Relaxed structures from a DFT study of interstitial Ta in Pb2ZrTiO6 (R3m)

They can include metastable forms and reference structures, such as a clean host or a free molecule. Learned potentials proposed many of the starting structures, and made any amorphous part.

A periodic cell (O36Pb12TaTi6Zr6, charge +1), relaxed in r2SCAN with forces of up to 0.29 eV/Å left:
61
Lattice="5.7339 -6.621 -4.7477 -2.867 8.2762 -4.7477 5.7339 6.621 4.7477" pbc="T T T"
O 4.222 2.561 -7.617
Ti 2.801 1.613 -6.372
O 1.52 5.811 -5.446
O 5.505 -1.618 -5.345
O 4.41 0.952 -5.341
O 2.894 3.307 -5.325
O 4.382 5.67 -5.322
O 7.216 5.859 -5.276
Pb 2.958 -1.585 -4.922
Pb 5.51 3.216 -4.945
Zr 2.727 4.919 -4.015
Ti 7.193 7.462 -4.001
Zr 5.764 0 -3.948
Zr 8.554 4.915 -3.946
O 4.085 -0.718 -2.958
O 2.908 6.719 -2.971
O 7.147 -1.013 -2.873
O 5.688 1.739 -2.898
O 4.238 4.033 -2.863
O 1.228 4.191 -2.889
O 8.691 6.689 -2.872
O 4.138 9.212 -2.865
O 7.026 4.135 -2.817
O 1.437 8.979 -2.839
O 7.159 9.073 -2.757
Pb 8.85 1.765 -2.66
Pb 5.727 -3.477 -2.595
Pb 3.082 1.673 -2.65
Pb -0.067 6.81 -2.554
Pb 5.238 6.241 -2.453
Ti 2.904 -1.694 -1.572
Ta 8.594 -1.669 -1.644
Ti 5.817 3.224 -1.558
Ti -0.013 3.444 -1.581
Ti 2.82 8.304 -1.548
Pb 0.508 0.41 -0.859
O 4.313 2.373 -0.622
O 10.066 2.425 -0.603
O 7.139 2.473 -0.558
O 1.481 7.335 -0.597
O 4.309 7.503 -0.573
O 4.406 12.237 -0.585
O 2.929 -0.105 -0.489
O 1.459 2.762 -0.509
O 7.293 7.343 -0.48
O 2.843 9.855 -0.507
O 8.526 -0.07 -0.419
O 5.599 4.835 -0.44
Pb 2.882 4.846 -0.31
Pb 5.597 9.902 -0.203
Pb 5.695 0.015 -0.093
Zr 5.765 6.6 0.714
Zr 2.902 1.664 0.806
Zr 8.594 1.685 0.774
O 3.038 3.427 1.819
O 8.62 3.467 1.791
O 5.664 8.354 1.826
O 4.156 5.929 1.941
O 4.278 10.568 1.865
O 7.083 5.68 1.996
Pb 5.972 3.312 2.14

A periodic cell (O36Pb12TaTi6Zr6, charge +1, atomic moments summing to 1.7 μB), relaxed in r2SCAN with forces of up to 0.12 eV/Å left:
61
Lattice="5.7339 -6.621 -4.7477 -2.867 8.2762 -4.7477 5.7339 6.621 4.7477" pbc="T T T"
O 4.215 2.583 -7.606
Ti 2.841 1.625 -6.349
O 1.522 5.805 -5.454
O 5.482 -1.613 -5.339
O 4.398 0.946 -5.34
O 2.82 3.292 -5.285
O 4.4 5.646 -5.302
O 7.225 5.907 -5.286
Pb 2.964 -1.558 -4.959
Pb 5.601 3.241 -4.922
Zr 5.753 -0.007 -3.963
Zr 2.753 4.934 -4.023
Zr 8.597 4.896 -3.97
Ti 7.24 7.474 -3.992
O 4.055 -0.706 -2.96
O 2.9 6.722 -2.956
O 5.667 1.74 -2.922
O 7.009 4.126 -2.862
O 1.227 4.215 -2.885
O 8.655 6.667 -2.852
O 4.123 9.22 -2.868
O 7.106 -0.995 -2.803
O 4.223 4.044 -2.821
O 1.424 8.965 -2.845
O 7.167 9.088 -2.789
Pb 3.079 1.686 -2.686
Pb 8.857 1.748 -2.661
Pb 5.707 -3.538 -2.626
Pb -0.022 6.791 -2.561
Pb 5.261 6.272 -2.461
Ta 8.562 -1.681 -1.686
Ti 2.914 -1.688 -1.575
Ti 5.818 3.228 -1.583
Ti -0.013 3.428 -1.574
Ti 2.829 8.304 -1.556
Pb 0.513 0.398 -0.843
O 4.312 2.363 -0.613
O 7.151 2.423 -0.601
O 10.056 2.44 -0.589
O 1.475 7.318 -0.594
O 4.308 7.527 -0.569
O 4.415 12.206 -0.587
O 2.926 -0.135 -0.458
O 1.467 2.804 -0.471
O 7.273 7.357 -0.455
O 2.752 9.859 -0.512
O 8.592 -0.113 -0.407
Pb 2.929 4.837 -0.401
O 5.636 4.83 -0.436
Pb 5.693 9.878 -0.192
Pb 5.668 0.038 -0.102
Zr 5.765 6.597 0.718
Zr 2.898 1.661 0.799
Zr 8.561 1.71 0.773
O 8.605 3.461 1.776
O 5.665 8.36 1.848
O 3.057 3.409 1.858
O 4.121 5.92 1.898
O 4.268 10.576 1.875
O 7.055 5.679 2.039
Pb 5.951 3.354 2.152

A periodic cell (O36Pb12TaTi6Zr6, charge -1), relaxed in r2SCAN with forces of up to 0.28 eV/Å left:
61
Lattice="5.7339 -6.621 -4.7477 -2.867 8.2762 -4.7477 5.7339 6.621 4.7477" pbc="T T T"
O 4.207 2.58 -7.633
Ti 2.815 1.613 -6.365
O 1.518 5.734 -5.481
O 5.444 -1.575 -5.362
O 4.462 0.998 -5.357
O 2.913 3.285 -5.272
O 4.369 5.654 -5.332
O 7.194 5.821 -5.345
Pb 2.938 -1.598 -4.976
Pb 5.539 3.225 -4.948
Zr 5.743 -0.01 -3.966
Zr 2.74 4.923 -4.032
Zr 8.554 4.983 -3.996
Ti 7.191 7.453 -4.025
O 4.031 -0.682 -2.964
O 2.92 6.715 -2.98
O 7.099 -1.037 -2.879
O 5.699 1.74 -2.917
O 1.231 4.216 -2.903
O 4.12 9.215 -2.856
O 4.255 4.067 -2.837
O 7.051 4.108 -2.826
O 8.662 6.677 -2.788
O 1.415 8.98 -2.817
Pb 3.028 1.698 -2.674
Pb 8.802 1.835 -2.69
O 7.166 9.065 -2.7
Pb 5.789 -3.527 -2.619
Pb 5.259 6.237 -2.457
Pb -0.022 6.799 -2.54
Ta 8.6 -1.669 -1.658
Ti 2.927 -1.699 -1.601
Ti 5.834 3.225 -1.585
Ti -0.041 3.428 -1.59
Ti 2.844 8.327 -1.56
Pb 0.559 0.388 -0.799
O 4.319 2.341 -0.613
O 7.14 2.44 -0.554
O 10.048 2.461 -0.573
O 1.512 7.277 -0.582
O 4.35 7.498 -0.598
O 4.415 12.175 -0.595
O 1.453 2.885 -0.454
O 2.996 -0.208 -0.404
O 8.501 -0.085 -0.446
O 5.678 4.87 -0.446
O 7.336 7.357 -0.378
O 2.813 9.805 -0.441
Pb 2.828 4.895 -0.297
Pb 5.601 9.949 -0.197
Pb 5.689 0.045 -0.103
Zr 5.761 6.622 0.729
Zr 8.631 1.638 0.76
Zr 2.903 1.667 0.77
O 2.995 3.402 1.815
O 8.547 3.466 1.755
O 4.114 5.909 1.877
O 5.664 8.355 1.893
O 4.26 10.571 1.852
Pb 6.021 3.35 2.074
O 7.041 5.689 2.074

A periodic cell (O36Pb12TaTi6Zr6, atomic moments summing to 0.8 μB), relaxed in r2SCAN with forces of up to 0.11 eV/Å left:
61
Lattice="5.7339 -6.621 -4.7477 -2.867 8.2762 -4.7477 5.7339 6.621 4.7477" pbc="T T T"
O 4.226 2.566 -7.621
Ti 2.81 1.616 -6.374
O 1.526 5.793 -5.455
O 5.479 -1.6 -5.351
O 4.434 0.97 -5.345
O 2.899 3.304 -5.3
O 4.377 5.664 -5.327
O 7.209 5.835 -5.323
Pb 2.948 -1.593 -4.932
Pb 5.512 3.221 -4.939
Zr 5.754 -0.002 -3.953
Zr 2.733 4.923 -4.016
Zr 8.548 4.95 -3.966
Ti 7.198 7.46 -4.023
O 4.064 -0.705 -2.959
O 2.917 6.723 -2.975
O 7.126 -1.024 -2.882
O 5.695 1.734 -2.9
O 4.245 4.043 -2.854
O 1.227 4.203 -2.895
O 4.131 9.215 -2.861
O 7.035 4.121 -2.823
O 8.685 6.683 -2.822
O 1.436 8.984 -2.836
Pb 3.055 1.683 -2.651
Pb 8.84 1.782 -2.663
O 7.175 9.076 -2.73
Pb 5.735 -3.502 -2.597
Pb 5.249 6.247 -2.463
Pb -0.065 6.811 -2.549
Ta 8.595 -1.669 -1.653
Ti 2.91 -1.7 -1.583
Ti 5.83 3.225 -1.567
Ti -0.028 3.44 -1.584
Ti 2.826 8.311 -1.551
Pb 0.514 0.398 -0.836
O 4.311 2.361 -0.624
O 10.054 2.443 -0.596
O 7.145 2.467 -0.552
O 1.492 7.32 -0.593
O 4.324 7.504 -0.586
O 4.412 12.217 -0.586
O 2.945 -0.143 -0.46
O 1.46 2.804 -0.49
O 2.832 9.843 -0.493
O 8.51 -0.072 -0.45
O 5.627 4.846 -0.439
O 7.3 7.35 -0.438
Pb 2.876 4.857 -0.308
Pb 5.592 9.906 -0.193
Pb 5.694 0.023 -0.094
Zr 5.767 6.605 0.718
Zr 2.903 1.666 0.793
Zr 8.61 1.652 0.773
O 3.037 3.42 1.807
O 8.614 3.457 1.785
O 5.655 8.357 1.847
O 4.14 5.927 1.91
O 4.268 10.573 1.858
O 7.067 5.679 2.027
Pb 5.983 3.319 2.127

A periodic cell (O78Pb26TaTi13Zr13, charge +1), relaxed in r2SCAN:
131
Lattice="11.4679 -3.3105 4.7477 8.6009 1.6552 -9.4954 2.867 8.2762 9.4954" pbc="T T T"
O 9.923 2.519 -7.622
Ti 8.529 1.615 -6.347
O 12.965 0.733 -5.324
O 10.134 0.948 -5.316
O 8.582 3.352 -5.299
O 7.207 0.805 -5.215
Pb 11.345 3.249 -4.864
Zr 11.414 0.021 -3.909
Zr 17.132 0.044 -3.904
Zr 8.586 4.917 -3.896
O 12.908 -0.952 -2.903
O 15.591 -0.744 -2.851
O 5.707 1.715 -2.856
O 11.612 1.754 -2.87
O 17.332 1.804 -2.872
O 10.054 3.975 -2.863
O 7.012 4.103 -2.906
O 12.745 4.224 -2.868
O 18.63 -0.844 -2.774
Pb 11.686 6.506 -2.553
Pb 14.259 1.632 -2.474
Pb 8.604 1.659 -2.491
Ti 14.264 -1.621 -1.515
Ti 5.732 3.319 -1.522
Ti 11.454 3.305 -1.53
Ti 17.185 3.257 -1.523
O 14.139 0.022 -0.584
O 4.33 2.416 -0.581
O 10.064 2.398 -0.581
O 15.826 2.38 -0.557
O 7.189 2.546 -0.601
O 12.959 2.588 -0.579
O 18.709 2.607 -0.555
O 11.404 4.935 -0.57
O 12.954 7.346 -0.61
O 2.874 -0.069 -0.537
O 8.506 -0.026 -0.55
O 17.174 4.941 -0.546
O 10.055 7.498 -0.448
Pb 17.232 -0.077 -0.098
Pb 5.736 0 -0.062
Pb 11.449 -0.003 -0.102
Pb 14.382 4.945 -0.088
Pb 8.606 4.964 -0.022
Zr 14.293 1.647 0.84
Zr 8.576 1.674 0.829
Zr 11.505 6.563 0.822
Ti 10.066 9.119 0.794
Zr 2.869 1.653 0.869
O 11.426 -1.534 1.788
O 7.022 0.85 1.842
O 4.33 0.725 1.892
O 9.994 0.703 1.894
O 15.763 0.666 1.855
O 12.707 0.884 1.853
O 2.957 3.404 1.879
O 8.638 3.405 1.853
O 14.502 3.372 1.875
O 20.192 3.412 1.858
O 12.983 5.613 1.867
O 7.21 5.719 1.869
O 9.961 5.723 1.871
O 18.683 5.68 1.891
O 15.675 5.783 1.868
O 11.527 8.311 1.941
Pb 14.603 -1.647 2.151
Pb 8.732 -1.452 2.207
Pb 16.998 3.293 2.209
Pb 5.687 3.257 2.298
Pb 11.448 3.399 2.256
Pb 14.322 8.381 2.287
Pb 8.101 7.984 2.426
Ta 20.047 4.938 3.142
Ti 5.738 -0.026 3.219
Ti 11.469 0.092 3.21
Ti 14.305 4.997 3.211
Ti 8.604 4.893 3.252
Pb 11.949 -2.989 3.873
O 10.066 -0.878 4.139
O 10.066 4.133 4.148
O 7.219 -0.708 4.167
O 12.912 -0.694 4.197
O 5.647 1.657 4.16
O 11.356 1.674 4.173
O 17.092 1.653 4.151
O 7.196 4.039 4.162
O 12.938 4.06 4.15
O 18.68 4.067 4.206
O 4.338 4.247 4.176
O 15.817 4.218 4.161
O 14.273 6.611 4.181
O 8.572 6.507 4.28
O 20.049 6.575 4.339
Pb 14.273 1.613 4.672
Pb 8.642 1.656 4.69
Pb 5.684 6.563 4.704
Pb 17.085 6.641 4.693
Pb 11.439 6.658 4.681
Zr 5.738 3.24 5.584
Zr 11.478 3.315 5.601
Zr 17.109 3.272 5.555
Zr 8.627 8.238 5.612
O 12.922 2.346 6.613
O 15.603 2.506 6.604
O 9.906 2.584 6.644
O 5.774 5.042 6.586
O 11.536 5.08 6.584
O 17.225 5.06 6.604
O 4.301 7.308 6.578
O 10.067 7.335 6.648
O 7.016 7.459 6.618
O 12.741 7.501 6.609
O 7.203 2.383 6.654
Pb 11.49 -0.138 7.016
Pb 8.646 4.849 7.016
Pb 14.296 4.985 6.97
Ti 14.318 1.636 7.975
Ti 5.813 6.564 7.963
Ti 11.429 6.619 7.982
O 12.937 0.784 8.937
O 14.216 3.312 8.888
O 10.06 5.699 8.9
O 7.207 5.777 8.903
O 12.909 5.845 8.878
O 15.729 5.754 8.878
O 18.554 5.911 9.022
Pb 11.341 3.143 9.232
Zr 14.286 4.941 10.245
Zr 8.604 4.973 10.353
O 8.648 6.732 11.346
O 12.817 4.219 11.476

A periodic cell (O36Pb12TaTi6Zr6, charge +1), relaxed in HSE06 with forces of up to 0.18 eV/Å left:
61
Lattice="5.7339 -6.621 -4.7477 -2.867 8.2762 -4.7477 5.7339 6.621 4.7477" pbc="T T T"
O 4.238 2.525 -7.662
Ti 2.768 1.59 -6.402
O 1.488 5.763 -5.454
O 5.544 -1.595 -5.368
O 2.912 3.31 -5.355
O 4.399 0.949 -5.343
O 4.348 5.718 -5.34
O 7.187 5.837 -5.261
Pb 2.943 -1.581 -4.866
Pb 5.492 3.204 -4.909
Zr 2.714 4.902 -4.014
Ti 7.219 7.475 -4.024
Zr 5.75 0.017 -3.925
Zr 8.541 4.922 -3.934
O 4.111 -0.752 -2.956
O 2.887 6.695 -2.977
O 7.184 -0.983 -2.904
O 5.672 1.749 -2.896
O 4.238 4.047 -2.891
O 1.235 4.133 -2.908
O 1.466 8.993 -2.852
O 4.154 9.184 -2.885
O 7.038 4.096 -2.835
O 8.664 6.666 -2.849
O 7.182 9.085 -2.781
Pb 5.751 -3.507 -2.57
Pb 3.072 1.701 -2.598
Pb 8.876 1.792 -2.633
Pb 5.204 6.233 -2.467
Pb -0.085 6.838 -2.523
Ta 8.599 -1.658 -1.631
Ti -0.013 3.468 -1.553
Ti 2.919 -1.702 -1.547
Ti 5.835 3.223 -1.542
Ti 2.817 8.313 -1.52
Pb 0.533 0.413 -0.879
O 4.303 2.399 -0.628
O 7.133 2.485 -0.554
O 10.066 2.461 -0.608
O 1.465 7.381 -0.601
O 4.289 7.466 -0.606
O 4.383 12.276 -0.603
O 2.962 -0.135 -0.492
O 1.458 2.797 -0.506
O 5.617 4.862 -0.505
O 7.264 7.39 -0.494
O 2.871 9.849 -0.519
O 8.562 -0.049 -0.447
Pb 2.842 4.844 -0.245
Pb 5.604 9.878 -0.149
Pb 5.699 -0.001 -0.045
Zr 5.759 6.592 0.708
Zr 2.918 1.666 0.824
Zr 8.597 1.668 0.786
O 2.994 3.417 1.837
O 8.591 3.456 1.788
O 5.618 8.336 1.807
O 4.18 5.871 1.921
O 4.29 10.585 1.855
O 7.104 5.685 1.958
Pb 6.018 3.327 2.163

A periodic cell (O36Pb12TaTi6Zr6, charge +1, net moment 2 μB), relaxed in HSE06:
61
Lattice="5.7339 -6.621 -4.7477 -2.867 8.2762 -4.7477 5.7339 6.621 4.7477" pbc="T T T"
O 4.253 2.502 -7.654
Ti 2.804 1.622 -6.327
O 5.465 -1.537 -5.361
O 1.474 5.641 -5.442
O 4.45 0.966 -5.333
O 3.013 3.351 -5.324
O 4.369 5.799 -5.255
O 7.236 5.886 -5.309
Pb 5.471 3.192 -4.968
Pb 2.913 -1.56 -4.845
Ti 7.388 7.579 -4.099
Zr 2.745 4.89 -3.981
Zr 5.707 0.039 -3.909
Zr 8.561 4.822 -3.944
O 8.607 6.646 -2.955
O 2.91 6.691 -2.962
O 7.17 -0.949 -2.852
O 4.083 -0.718 -2.913
O 5.703 1.787 -2.918
O 1.452 8.978 -2.869
O 4.143 9.158 -2.892
O 7.17 9.174 -2.865
O 1.304 4.052 -2.845
O 7.076 4.089 -2.822
O 4.327 4.176 -2.849
Pb 5.683 -3.63 -2.678
Pb 2.949 1.711 -2.649
Pb 8.894 1.725 -2.571
Pb 5.314 6.292 -2.562
Pb -0.105 6.863 -2.567
Ta 8.534 -1.722 -1.68
Ti 5.8 3.229 -1.6
Ti 2.947 -1.765 -1.493
Ti -0.043 3.513 -1.458
Ti 2.805 8.279 -1.541
Pb 0.672 0.44 -0.933
O 4.238 2.415 -0.661
O 4.297 7.433 -0.665
O 7.087 2.438 -0.582
O 10.017 2.551 -0.603
O 5.643 4.895 -0.583
O 1.499 7.341 -0.588
O 4.401 12.196 -0.625
O 8.742 -0.074 -0.456
O 2.844 9.838 -0.545
O 7.252 7.418 -0.441
O 3.057 -0.315 -0.341
O 1.342 2.982 -0.277
Pb 2.838 4.945 -0.299
Pb 5.653 9.843 -0.101
Pb 5.64 -0.035 -0.049
Zr 5.722 6.555 0.685
Zr 2.898 1.663 0.769
Zr 8.485 1.729 0.807
O 8.601 3.465 1.76
O 4.115 5.79 1.786
O 5.575 8.273 1.844
O 4.327 10.605 1.829
O 2.99 3.339 1.943
O 7.064 5.664 1.973
Pb 5.902 3.403 2.234

A periodic cell (O36Pb12TaTi6Zr6, charge +5), relaxed in DD-RSH-CAM:
61
Lattice="5.7339 -6.621 -4.7477 -2.867 8.2762 -4.7477 5.7339 6.621 4.7477" pbc="T T T"
O 4.199 2.551 -7.523
Ti 2.921 1.629 -6.214
O 2.723 3.297 -5.351
O 5.644 -1.648 -5.293
O 4.247 0.81 -5.323
O 4.311 5.739 -5.347
O 1.394 5.911 -5.274
O 7.149 5.98 -5.145
Pb 3.052 -1.545 -4.886
Pb 5.88 3.24 -4.883
Zr 2.792 4.921 -4.023
Ti 7.208 7.512 -3.998
Zr 5.815 -0.02 -3.932
O 7.146 9.005 -2.961
O 4.127 -0.744 -2.928
O 5.568 1.783 -2.929
O 7.081 4.013 -2.905
O 1.293 4.129 -2.854
O 2.971 6.694 -2.891
O 8.47 6.719 -2.934
O 1.444 8.894 -2.94
O 4.112 9.223 -2.876
O 4.307 4.231 -2.828
Pb 5.851 -3.618 -2.655
O 7.185 -0.785 -2.718
Pb 3.17 1.569 -2.642
Pb 8.872 1.772 -2.584
Pb 5.239 6.288 -2.477
Pb 0.148 6.713 -2.516
Ta 8.538 -1.693 -1.736
Ti 5.823 3.233 -1.631
Ti 2.869 8.328 -1.561
Ti 2.926 -1.724 -1.548
Ti -0.003 3.421 -1.541
Pb 0.478 0.313 -0.948
O 2.707 0.026 -0.631
O 7.067 2.444 -0.584
O 4.22 2.532 -0.618
O 9.951 2.571 -0.594
O 5.579 4.956 -0.648
O 1.371 7.509 -0.614
O 4.27 7.49 -0.636
O 2.726 9.934 -0.588
O 4.337 12.317 -0.607
O 1.294 2.456 -0.528
O 7.206 7.499 -0.499
O 8.694 -0.085 -0.38
Pb 3.048 4.631 -0.431
Pb 5.76 -0.029 -0.064
Pb 5.863 9.789 -0.14
Zr 5.746 6.576 0.687
Zr 2.883 1.568 0.825
Zr 8.5 1.809 0.766
Zr 2.969 11.486 0.793
O 2.839 3.382 1.858
O 8.55 3.475 1.863
O 4.184 5.762 1.877
O 4.337 10.589 1.872
O 7.071 5.765 1.98
O 5.648 8.249 1.956
Pb 5.964 3.344 2.214

A periodic cell (O36Pb12TaTi6Zr6, charge +4, net moment 1 μB), relaxed in DD-RSH-CAM with forces of up to 0.12 eV/Å left:
61
Lattice="5.7339 -6.621 -4.7477 -2.867 8.2762 -4.7477 5.7339 6.621 4.7477" pbc="T T T"
O 4.203 2.535 -7.536
Ti 2.919 1.612 -6.233
O 2.718 3.296 -5.368
O 5.67 -1.62 -5.321
O 4.227 0.809 -5.305
O 4.316 5.755 -5.321
O 1.411 5.862 -5.323
O 7.153 5.954 -5.16
Pb 3.011 -1.539 -4.858
Pb 5.874 3.242 -4.871
Zr 2.782 4.912 -4.016
Ti 7.221 7.512 -4.004
Zr 5.807 -0.019 -3.923
Zr 8.702 4.882 -3.936
O 4.15 -0.775 -2.941
O 5.568 1.769 -2.917
O 7.061 4.025 -2.91
O 1.282 4.12 -2.877
O 2.857 6.693 -2.898
O 8.501 6.701 -2.892
O 1.451 8.943 -2.924
O 7.159 9.054 -2.941
O 4.119 9.181 -2.879
O 4.262 4.161 -2.839
O 7.201 -0.798 -2.746
Pb 5.779 -3.635 -2.646
Pb 3.19 1.606 -2.63
Pb 8.903 1.745 -2.589
Pb 5.209 6.308 -2.48
Pb 0.161 6.712 -2.518
Ta 8.534 -1.695 -1.716
Ti 5.833 3.241 -1.614
Ti 2.934 -1.728 -1.546
Ti -0.01 3.438 -1.539
Ti 2.851 8.336 -1.543
Pb 0.517 0.333 -0.967
O 2.809 0.008 -0.612
O 7.069 2.447 -0.572
O 4.226 2.53 -0.615
O 9.989 2.557 -0.594
O 5.605 4.915 -0.613
O 1.345 7.543 -0.606
O 4.225 7.502 -0.593
O 2.73 9.949 -0.586
O 4.327 12.363 -0.614
O 1.355 2.538 -0.53
O 7.175 7.508 -0.524
O 8.688 -0.066 -0.411
Pb 3.023 4.605 -0.44
Pb 5.727 -0.022 -0.057
Pb 5.87 9.739 -0.149
Zr 5.736 6.553 0.682
Zr 2.874 1.58 0.834
Zr 8.503 1.783 0.771
O 2.879 3.387 1.872
O 8.564 3.454 1.861
O 7.119 5.734 1.903
O 4.208 5.777 1.905
O 5.622 8.286 1.876
O 4.33 10.621 1.895
Pb 5.947 3.344 2.228

A periodic cell (O36Pb12TaTi6Zr6, charge +3), relaxed in DD-RSH-CAM:
61
Lattice="5.7339 -6.621 -4.7477 -2.867 8.2762 -4.7477 5.7339 6.621 4.7477" pbc="T T T"
O 4.2 2.533 -7.55
Ti 2.914 1.621 -6.251
O 2.702 3.287 -5.376
O 1.452 5.818 -5.392
O 5.635 -1.6 -5.344
O 4.215 0.839 -5.293
O 4.342 5.744 -5.29
O 7.177 5.955 -5.178
Pb 2.985 -1.536 -4.85
Pb 5.868 3.245 -4.861
Zr 2.782 4.917 -4.023
Ti 7.232 7.509 -4.031
Zr 5.789 -0.013 -3.927
Zr 8.688 4.89 -3.931
O 7.167 9.051 -2.953
O 4.152 -0.787 -2.944
O 5.601 1.749 -2.907
O 1.266 4.145 -2.884
O 7.018 4.065 -2.905
O 2.759 6.704 -2.915
O 8.516 6.712 -2.915
O 1.452 9.002 -2.896
O 4.123 9.169 -2.857
O 7.188 -0.858 -2.773
O 4.194 4.065 -2.824
Pb 5.636 -3.603 -2.647
Pb 3.164 1.681 -2.621
Pb 8.956 1.71 -2.619
Pb 5.242 6.313 -2.486
Pb 0.168 6.719 -2.546
Ta 8.525 -1.696 -1.71
Ti 5.835 3.235 -1.585
Ti 2.928 -1.71 -1.544
Ti -0.011 3.457 -1.537
Ti 2.848 8.334 -1.539
Pb 0.526 0.371 -0.937
O 7.101 2.437 -0.585
O 4.252 2.496 -0.609
O 10.056 2.509 -0.606
O 5.642 4.862 -0.553
O 1.34 7.535 -0.605
O 4.206 7.533 -0.563
O 2.711 9.951 -0.569
O 4.351 12.338 -0.617
O 2.923 -0.067 -0.534
O 1.427 2.67 -0.507
Pb 3.009 4.633 -0.496
O 7.162 7.47 -0.543
O 8.685 -0.082 -0.41
Pb 5.839 9.731 -0.159
Pb 5.622 -0.021 -0.063
Zr 5.751 6.545 0.693
Zr 8.48 1.743 0.775
Zr 2.858 1.614 0.859
O 8.645 3.419 1.837
O 5.617 8.324 1.807
O 2.979 3.384 1.918
O 7.139 5.677 1.888
O 4.213 5.828 1.934
O 4.309 10.631 1.908
Pb 5.917 3.372 2.229

A periodic cell (O36Pb12TaTi6Zr6, charge +1), relaxed in DD-RSH-CAM with forces of up to 0.17 eV/Å left:
61
Lattice="5.7339 -6.621 -4.7477 -2.867 8.2762 -4.7477 5.7339 6.621 4.7477" pbc="T T T"
O 4.295 2.48 -7.667
Ti 2.762 1.589 -6.339
O 5.574 -1.55 -5.396
O 2.949 3.305 -5.385
O 1.468 5.688 -5.447
O 4.323 5.755 -5.366
O 4.348 0.93 -5.35
O 7.163 5.792 -5.248
Pb 5.512 3.215 -4.877
Pb 2.924 -1.614 -4.808
Ti 7.222 7.476 -4.106
Zr 2.704 4.889 -4.003
Zr 5.735 0.024 -3.911
Zr 8.551 4.938 -3.931
O 4.139 -0.821 -2.951
O 2.879 6.668 -2.984
O 7.201 -0.952 -2.947
O 5.642 1.75 -2.889
O 1.27 4.038 -2.912
O 7.078 4.042 -2.85
O 4.282 4.099 -2.929
O 1.512 9.011 -2.88
O 4.183 9.128 -2.895
O 8.599 6.688 -2.833
O 7.227 9.052 -2.818
Pb 5.823 -3.522 -2.563
Pb 3.02 1.752 -2.566
Pb 8.872 1.824 -2.596
Pb 5.193 6.263 -2.481
Pb -0.123 6.887 -2.512
Ta 8.609 -1.659 -1.623
Ti 2.96 -1.716 -1.524
Ti 5.836 3.23 -1.55
Ti -0.031 3.503 -1.518
Ti 2.811 8.324 -1.518
Pb 0.607 0.415 -0.893
O 4.263 2.455 -0.652
O 10.032 2.531 -0.609
O 5.662 4.899 -0.588
O 4.267 7.42 -0.64
O 1.422 7.457 -0.615
O 4.364 12.32 -0.61
O 3.057 -0.188 -0.476
O 8.578 -0.014 -0.485
O 7.095 2.489 -0.527
O 1.402 2.857 -0.452
O 7.235 7.452 -0.492
O 2.927 9.844 -0.52
Pb 2.771 4.852 -0.183
Pb 5.597 9.851 -0.1
Pb 5.712 -0.014 -0.027
Zr 5.726 6.566 0.699
Zr 2.941 1.673 0.828
Zr 8.598 1.65 0.801
O 2.928 3.392 1.844
O 8.534 3.435 1.798
O 5.558 8.287 1.81
O 4.315 10.606 1.84
O 7.11 5.695 1.928
O 4.2 5.781 1.887
Pb 6.06 3.352 2.193

A periodic cell (O36Pb12TaTi6Zr6, net moment 1 μB), relaxed in DD-RSH-CAM:
61
Lattice="5.7339 -6.621 -4.7477 -2.867 8.2762 -4.7477 5.7339 6.621 4.7477" pbc="T T T"
O 4.314 2.309 -7.612
Ti 2.808 1.616 -6.298
Ta 1.397 4.124 -6.345
O 4.276 0.705 -5.306
O 7.171 5.751 -5.284
O 5.61 -1.721 -5.187
O 2.938 3.23 -5.234
O 1.375 5.896 -5.221
O 4.391 5.906 -5.248
Pb 3.1 -1.532 -4.902
Pb 5.641 3.526 -4.773
Pb 3.007 8.135 -4.819
Zr 5.759 0.129 -3.895
Zr 2.706 4.894 -3.879
Zr 8.569 5.023 -3.856
Pb 6.317 -2.913 -3.143
O 4.186 -0.781 -2.866
O 5.575 1.817 -2.882
O 7.095 4.04 -2.856
O 4.405 4.231 -2.881
O 2.885 6.687 -2.909
O 4.251 8.928 -2.911
O 1.542 8.982 -2.898
O 7.282 -0.731 -2.813
O 8.655 6.62 -2.75
O 7.278 9.035 -2.782
O 1.401 4.036 -2.642
Pb 3.025 1.636 -2.46
Pb 5.468 6.546 -2.508
Pb -0.187 6.71 -2.472
Pb 8.635 1.679 -2.391
Ti 2.842 -1.641 -1.562
Ti 2.738 8.241 -1.602
Ti 0.017 3.302 -1.547
Ti 5.768 3.323 -1.488
Ti 8.656 -1.608 -1.45
O 8.683 0.003 -0.553
O 2.749 0.084 -0.609
O 7.088 2.427 -0.573
O 4.236 2.533 -0.596
O 4.168 7.235 -0.617
O 1.385 7.446 -0.608
O 2.918 9.86 -0.627
O 9.938 2.527 -0.533
O 5.671 4.92 -0.529
O 7.184 7.426 -0.491
O 4.251 12.462 -0.547
O 1.262 2.485 -0.297
Pb 0.23 0.18 -0.21
Pb 3.104 5.109 -0.159
Pb 5.185 9.521 0.041
Zr 8.591 1.648 0.841
Zr 2.958 1.636 0.863
Zr 5.824 6.62 0.886
O 4.271 5.659 1.867
O 7.195 5.704 1.929
O 4.378 10.695 1.924
O 2.873 3.342 1.968
O 8.583 3.444 1.975
O 5.772 8.225 2.207
Pb 5.747 3.455 2.347
